GGA-PBEsol gives D019 Ti$_3$Ga [P6$_3$/mmc, no. 194] (+1.5% biaxial strain in the (0001) plane, other dimensions held) a calculated band gap of 0.00 eV.

When unstrained SiC (4H, P63mc) is measured, the band gap is 3.2 eV (indirect). GW (G₀W₀@PBEsol) predicts that 4H-SiC (-1.5% biaxial strain in the (0001) plane) has a calculated band gap of 2.96 eV.

LDA gives BaCdSbF [P4/nmm, no. 129] a calculated band gap of 0.17 eV.

HSE06@PBE predicts that ordered Ge$_{0.75}$Si$_{0.25}$O$_2$ [P2/m, no. 10] (+2% biaxial strain in the (100) plane) has a calculated band gap of 3.87 eV.

rev-vdW-DF2 predicts that PdBrCl [Cc, no. 9] has a calculated band gap of 0.58 eV.

HSE predicts that Pb$_2$ZrTiO$_6$ [P4/mmm, no. 123] has a calculated band gap of 2.85 eV.

HSE predicts that TiSi$_2$C$_3$ [P3m1, no. 156] (-0.75% biaxial strain in the (0001) plane) has a calculated band gap of 1.84 eV.

WC gives Ru$_2$IrNi [Pmm2, no. 25] a calculated band gap of 0.00 eV.

r²SCAN predicts that NaSrIn$_3$P$_4$ [P$\bar{4}$3m, no. 215] (+2% biaxial strain in the (001) plane) has a calculated band gap of 0.48 eV.

HSE06@PBE predicts that Ag$_2$TaNbO$_6$ [R3, no. 146] has a calculated band gap of 3.99 eV.

In experiments on unstrained AgO (P21/c), the band gap is 1.1 eV (upper end of a quoted experimental range). GGA-PBEsol predicts that AgO [I4$_1$/a, no. 88] (-1.5% biaxial strain in the (100) plane) (remark: doubtful: the gap is so narrow that the bands may be crossed or inverted) has a calculated band gap of 0.06 eV.

revPBE gives CTi$_2$O$_6$ [C2, no. 5] a calculated band gap of 3.07 eV.

WC gives BaCaTi$_2$O$_6$ [Fm$\bar{3}$m, no. 225] (+1.2% biaxial strain in the (001) plane) a calculated band gap of 1.71 eV.

GGA-PBEsol predicts that a sheet of GeSSe (on the lattice of PtSSe) has a calculated band gap of 0.28 eV.

PBE0@PBE gives Zn3SSe2 [I-4m2] (-2% uniaxial strain along [001]) a calculated band gap of 3.33 eV.

GGA-PBE gives Sn$_3$Si$_4$Ge$_7$ [R3m, no. 160] (+0.5% biaxial strain in the (0001) plane) a calculated band gap of 0.00 eV.

Experiment gives unstrained InGaS3 (P61) a band gap of 2.73 eV (imaging spectroscopic ellipsometry). r²SCAN+D4 gives InGaS$_3$ [Cm, no. 8] (-0.75% biaxial strain in the (010) plane) a calculated band gap of 1.58 eV.

GFN1-xTB (tight binding) gives a sheet of TaMo$_3$Se$_8$ a calculated band gap of 0.00 eV.

r²SCAN gives HfZrTi$_2$N$_4$ [Cmmm, no. 65] (+3% biaxial strain in the (001) plane) a calculated band gap of 0.00 eV.

HSEsol gives AlBN$_2$ [R3m, no. 160] a calculated band gap of 4.29 eV.

Experimentally, unstrained Cs2Sn2Br3I3 (alloy, Pm-3m) has a band gap of 1.56 eV (diffuse reflectance). HSE06@PBE gives Cs2Sn2Br3I3 [Pmmm] (+1.5% biaxial strain in the (001) plane, other dimensions held) a calculated band gap of 1.11 eV.

rev-vdW-DF2 predicts that cubic RuO$_4$ has a calculated band gap of 2.35 eV.

PBE0@PBE gives InAlPAs [Pmm2] (-1.5% biaxial strain in the (001) plane) a calculated band gap of 2.30 eV.

As measured, KBr (Fm-3m) has a band gap of 7.6 eV. r²SCAN0 gives KBr [P63/mmc] a calculated band gap of 6.37 eV.

GW (G₀W₀@PBE) gives YScGaN$_3$ [I4mm, no. 107] a calculated band gap of 1.33 eV.

Measurements on unstrained BeTe (zinc blende, F-43m) find a band gap of 2.8 eV (300 K, indirect, optical reflection). vdW-DF-cx predicts that wurtzite BeTe [P63mc] (-1.5% biaxial strain in the (0001) plane) has a calculated band gap of 2.55 eV.

SCAN gives ordered Hf$_{0.25}$Ti$_{0.75}$N [P$\bar{6}$m2, no. 187] a calculated band gap of 0.00 eV.

GW (G₀W₀@PBE) gives ordered WSe$_{1.5}$S$_{0.5}$ [Cm, no. 8] (+3% biaxial strain in the (100) plane, other dimensions held) a calculated band gap of 1.11 eV.

revPBE+D3(BJ)+SOC predicts that InGa2P3 [P3m1] (-1% uniaxial strain along [0001]) has a calculated band gap of 1.11 eV.

HSE predicts that In$_2$AlN$_3$ [P3m1, no. 156] has a calculated band gap of 1.38 eV.

HSE predicts that Sc$_2$Ge$_2$Te$_5$ [P$\bar{3}$m1, no. 164] (+0.5% biaxial strain in the (11-20) plane) has a calculated band gap of 1.12 eV.

Experiment gives ZnSe (P63mc) a band gap of 2.8 eV (wurtzite, 300 K, direct). PBE+D3 predicts that wurtzite ZnSe has a calculated band gap of 1.19 eV.